Calculated properties

When the (11-20) surface of HgZnSeTe (space group R3m) (8.8 Å film) is calculated with PBE, the electron affinity is 4.23 eV.
We ran PBE on neutral antisite iridium on the molybdenum sublattice in Ti2MoIrSi4 (space group Pm, #6) (supercell size: 32 atoms) (remark: doubtful: the average over energy may be far from the value at the Fermi level itself, and can even change the other way) and found that its density of states N(E) averaged over approximately EF ± 0.4 eV is 0.569 states/eV per atom.
Experimentally, bulk SiO2 (P42/mnm) has an optical gap of 8.75 eV (single crystal, 290 K, optical absorption threshold). We ran LDA on the (100) surface of stishovite (SiO2) (space group P42/mnm) (10.6 Å film) and found that its theoretical Eg is 4.88 eV.
We ran r2SCAN on silicon-site germanium (6-fold site) in Ir2Si3 (space group P-3m1, #164) (1 of 18 replaced) and found that its density of states N(E) averaged over approximately EF ± 0.4 eV is 0.217 states/eV per atom.